DFT results

[HSE06 hybrid DFT] InN2Sc (space group P3m1, no. 156), Al_Sc (site 2 of 2), site fraction 1/8: calculated widest gap in the density of states around EF = 2.149 eV, calculated E_LUMO − E_HOMO = 2.149 eV
[r2SCANh] AuCoK2O4 (space group Pm, no. 6), Ni_Co, site fraction 1/4: calculated widest gap in the density of states around EF = 1.859 eV, calculated E_LUMO − E_HOMO = 1.859 eV, total magnetization of the cell = 7 μB, maximum atom-resolved spin moment = 1.713 μB
[HSE06 hybrid DFT] RhSSn (space group P-1, no. 2), Sb_S, site fraction 1/12: calculated widest gap in the density of states around EF = 0.245 eV, calculated E_LUMO − E_HOMO = 0.000 eV
[LC-ωPBE] copper aluminium diselenide (space group P42/m, no. 84): calculated widest gap in the density of states around EF = 8.774 eV, calculated E_LUMO − E_HOMO = 8.774 eV [expt.: CuAlSe2 (phase not stated): band gap = 2.65 eV (110 K, direct, A transition, phase-shift-difference spectroscopy)]
[AM05] Al3GaInP5 (space group P1, no. 1), V_Al⁰ (site 2 of 3), cell size N_atoms = 40 (remark: doubtful: the moment doesn't fit the electron count, so bands are partly filled on this k-mesh): calculated widest gap in the density of states around EF = 1.213 eV, calculated E_LUMO − E_HOMO = 0.000 eV
[HSE06 hybrid DFT] perovskite gadolinium scandate, Er_Gd, 12.5% Er-doped (remark: doubtful): calculated widest gap in the density of states around EF = 6.030 eV
[HSE06 hybrid DFT] MgZnSSe (space group Cm): calculated widest gap in the density of states around EF = 3.141 eV, calculated E_LUMO − E_HOMO = 3.141 eV
[HSE06 hybrid DFT] CsLaSTe (space group R3m, no. 160): calculated widest gap in the density of states around EF = 2.328 eV, calculated E_LUMO − E_HOMO = 2.328 eV
[HSE06 hybrid DFT] Cd6SSe2Te3 (space group P-4m2, no. 115), S_i⁰, cell size N_atoms = 24: calculated widest gap in the density of states around EF = 1.437 eV, calculated E_LUMO − E_HOMO = 1.437 eV
[LAK] Al3As2GaP2 (space group Pm, no. 6), P_Al⁰ (site 3 of 3), cell size N_atoms = 32: calculated widest gap in the density of states around EF = 0.954 eV, calculated E_LUMO − E_HOMO = 0.463 eV
[HSE06 hybrid DFT] AsCsH (space group C2/m, no. 12), Sb_As, site fraction 1/12: calculated widest gap in the density of states around EF = 1.196 eV, calculated E_LUMO − E_HOMO = 1.196 eV
[CAM-B3LYP] gallium(II) selenide (space group P-6m2, no. 187), Bi_Ga (site 1 of 2), site fraction 1/16: calculated widest gap in the density of states around EF = 3.763 eV, calculated E_LUMO − E_HOMO = 3.763 eV [expt.: undoped GaSe (hexagonal layered, P-6m2): band gap = 2.01 eV (300 K, photoluminescence)]
[HSE06 hybrid DFT] Li2Se3Sn2 (space group P-1, no. 2): calculated widest gap in the density of states around EF = 0.329 eV, calculated E_LUMO − E_HOMO = 0.329 eV
[r2SCANh] CNaNpO5 (space group Pmn21, no. 31), V_O⁰ (site 3 of 4), cell size N_atoms = 32 (remark: doubtful): calculated widest gap in the density of states around EF = 1.552 eV, calculated E_LUMO − E_HOMO = 0.845 eV
[vdW-DF-cx] lithium metaaluminate (space group I41/amd, no. 141), Cd_Al, site fraction 1/10: calculated widest gap in the density of states around EF = 4.995 eV, calculated E_LUMO − E_HOMO = 0.179 eV
[HSE06 hybrid DFT] AgF11FeZr2 (space group C2/m, no. 12) (remark: doubtful): calculated widest gap in the density of states around EF = 3.743 eV
[AM05] copper(II) molybdate-III, Zn_Cu, site fraction 1/4 (remark: not the ground state; doubtful): calculated widest gap in the density of states around EF = 1.370 eV
[vdW-DF-C09] MoMnF5 (space group C2/c), neutral Mn vacancy, 28-atom cell: calculated widest gap in the density of states around EF = 0.633 eV, calculated E_LUMO − E_HOMO = 0.000 eV
[HISS] HfZrSe3Te (space group C2/m), neutral Zr-on-Hf antisite, 36-atom cell: calculated widest gap in the density of states around EF = 0.642 eV, calculated E_LUMO − E_HOMO = 0.642 eV
[DD-RSH-CAM] RbYIn2Cl6 (space group R3): calculated widest gap in the density of states around EF = 5.453 eV, calculated E_LUMO − E_HOMO = 5.453 eV
[HSE06 hybrid DFT] Cd7Se3Te4 (space group R3m, no. 160), S_Te (site 1 of 4), site fraction 1/12: calculated widest gap in the density of states around EF = 1.022 eV, calculated E_LUMO − E_HOMO = 1.022 eV
[TASK] AgKSe (space group P4/nmm, no. 129): calculated widest gap in the density of states around EF = 2.102 eV, calculated E_LUMO − E_HOMO = 2.102 eV
[HSE06 hybrid DFT] HfO6ScTa (space group P42nm, no. 102), V_Ta⁰, cell size N_atoms = 36: calculated widest gap in the density of states around EF = 2.357 eV, calculated E_LUMO − E_HOMO = 1.690 eV, total magnetization of the cell = 5 μB, maximum atom-resolved spin moment = 1.175 μB
[HSE06 hybrid DFT] AlBaFO4Sr2 (space group I4/mcm, no. 140), Ge_Al, site fraction 1/4: calculated widest gap in the density of states around EF = 3.795 eV, calculated E_LUMO − E_HOMO = 1.123 eV, total magnetization of the cell = 1 μB, maximum atom-resolved spin moment = 0.198 μB
[DD-RSH-CAM] 3R β-CCuNS (space group R3m, no. 160), Mn_Cu, site fraction 1/8: calculated widest gap in the density of states around EF = 3.121 eV, calculated E_LUMO − E_HOMO = 0.000 eV, total magnetization of the cell = 4 μB, maximum atom-resolved spin moment = 4.424 μB [expt.: undoped CCuNS (beta, hexagonal (rhombohedral), R3m): band gap = 3.6 eV (powder, UV-visible absorption)]
[HSE06 hybrid DFT] GaLiO4Zn2 (space group I-42m, no. 121): calculated widest gap in the density of states around EF = 3.598 eV, calculated E_LUMO − E_HOMO = 3.598 eV
[B1WC] S15Se8Sn4TeW8 (space group P1, no. 1): calculated widest gap in the density of states around EF = 1.015 eV, calculated E_LUMO − E_HOMO = 1.015 eV
[HISS] indium disilicate (space group Fd-3m, no. 227), Li_Si, site fraction 1/8 (remark: doubtful: the run may have ended in a false, metastable or unconverged electronic or spin state): calculated widest gap in the density of states around EF = 2.303 eV, calculated E_LUMO − E_HOMO = 0.000 eV
[HSE06+D3(BJ)] 2H-molybdenum(IV) sulfide (space group P63/mmc, no. 194), Ir_Mo, site fraction 1/8: calculated widest gap in the density of states around EF = 0.570 eV, calculated E_LUMO − E_HOMO = 0.000 eV
[r2SCAN meta-GGA] AlBrS (space group C2/m, no. 12), Mg_Al, site fraction 1/12: calculated widest gap in the density of states around EF = 3.321 eV, calculated E_LUMO − E_HOMO = 0.363 eV
[r2SCAN meta-GGA] rhombohedral perovskite potassium niobium oxide, Y_Nb, site fraction 1/7: calculated widest gap in the density of states around EF = 2.780 eV, calculated E_LUMO − E_HOMO = 0.000 eV
[HSE06@PBE] GaInN2 (space group R3m, no. 160): calculated widest gap in the density of states around EF = 1.160 eV, calculated E_LUMO − E_HOMO = 1.160 eV [expt.: In0.5Ga0.5N (alloy, wurtzite, P63mc): band gap = 1.75 eV (film, 295 K, optical absorption)]